First-principles data

| Compound | Symmetry | System | lab value | Method | Remark | Highest optical phonon frequency at Γ [cm⁻¹] |
|---|---|---|---|---|---|---|
| wurtzite CdO | P63mc | - | CdO (rocksalt, Fm-3m): highest zone-centre phonon 262 cm⁻¹ (infrared measurements) | r²SCAN | without LO-TO splitting | 439 |
| Y3Sc3Ga2N8 | R3m | - | - | PET-OMat-S (machine-learned potential) | without LO-TO splitting | 609 |
| IrPtBaSi2 | I-4m2 | - | - | MACE-MPA-0 (machine-learned potential) | doubtful: it relaxed to a cell whose proportions differ from the given one's by over 8%; without LO-TO splitting | 311 |
| C20H8Cl4N2 | P21/c | under 4 GPa pressure | - | rVV10 | without LO-TO splitting | 3186 |
| InFe2Zr | P4/mmm | - | - | MACE-MPA-0 (machine-learned potential) | without LO-TO splitting | 217 |
| Au2MgSiS4 | I-42m | - | - | PET-OMat-S (machine-learned potential) | without LO-TO splitting | 462 |
| Yb3AgK2S6 | C2/m | - | - | SevenNet-l3i5 (machine-learned potential) | doubtful: it relaxed to a cell whose proportions differ from the given one's by over 8%; without LO-TO splitting | 242 |
| Ni6VSi | P4/mmm | - | - | MACE-MPA-0 (machine-learned potential) | without LO-TO splitting | 281 |
| SnGe2Si3N8 | Cc | - | - | r²SCAN | without LO-TO splitting | 1026 |
| BiNaBaS3 | P21/m | - | - | MACE-MPA-0 (machine-learned potential) | without LO-TO splitting | 275 |
| PbSiOSe2 | P212121 | - | - | GGA-PBEsol | without LO-TO splitting | 974 |
| Pd4Ag5 | C2/m | - | - | EAM (force field) | without LO-TO splitting | 187 |
| TiSrH4 | R-3m | under 6 GPa pressure | - | GGA-PBEsol | without LO-TO splitting | 1641 |
| Cu4Ag3Ru | P2/m | - | - | SevenNet-0 (machine-learned potential) | without LO-TO splitting | 251 |
| C13H17I2N5O2Pt | P-1 | - | - | rVV10 | without LO-TO splitting | 3292 |
| BaZn2Si | P63/mmc | - | - | GGA-PBEsol | without LO-TO splitting | 246 |
| HgCdSTe | R3m | -1% biaxial strain in the (0001) plane | - | GGA-PBEsol | without LO-TO splitting | 259 |
| PdCoSi | P4/nmm | - | - | SevenNet-0 (machine-learned potential) | without LO-TO splitting | 376 |
| In5Ru4Fe | P4/mmm | - | - | SevenNet-l3i5 (machine-learned potential) | without LO-TO splitting | 197 |
| PbLiTeF | P4/nmm | - | - | SevenNet-l3i5 (machine-learned potential) | without LO-TO splitting | 316 |
| SnCuAgY | F-43m | - | - | MACE-MPA-0 (machine-learned potential) | without LO-TO splitting | 150 |
| ZrTiC2 | P-3m1 | - | - | HSE | without LO-TO splitting | 720 |
| GaAl4P2As3 | R3m | - | - | GGA-PBEsol | without LO-TO splitting | 438 |
| LiSb3O4F2 | Amm2 | - | - | r2SCAN+D4 | without LO-TO splitting | 665 |
| GaAuPdPt | P4mm | - | - | HSE | without LO-TO splitting | 220 |
| CdPbSe2 | P4/mmm | - | - | MACE-MPA-0 (machine-learned potential) | without LO-TO splitting | 128 |
| CaCuSb2 | P4/nmm | - | - | PET-OMat-S (machine-learned potential) | without LO-TO splitting | 182 |
| V2WC | Cmcm | - | - | PET-OMat-S (machine-learned potential) | without LO-TO splitting | 544 |
| Au3Co | I4/mmm | - | - | EAM (force field) | not the ground state; without LO-TO splitting | 160 |
| Mg2PbSe3 | P21/m | - | - | PET-OMat-S (machine-learned potential) | without LO-TO splitting | 271 |
| Cu2CaAsSb | P3m1 | - | - | optPBE-vdW | without LO-TO splitting | 233 |
| Ga6InN4Sb3 | Cm | - | - | PET-OMat-S (machine-learned potential) | without LO-TO splitting | 695 |